Computed values

In experiments on Tl3Ca (Pm-3m), the volume is 27.54 Å³/atom (diffraction).
Q: What does GGA-PBEsol give for cubic Tl3Ca (Pm-3m)?
A: The atomic volume is 26.8 Å³ per atom.

When Ta (Im-3m) is measured, the volume is 18.01 Å³/atom (diffraction).
Task: estimate the GGA-PBE result for α-Ta.
Answer: atomic volume 18.3 Å³ per atom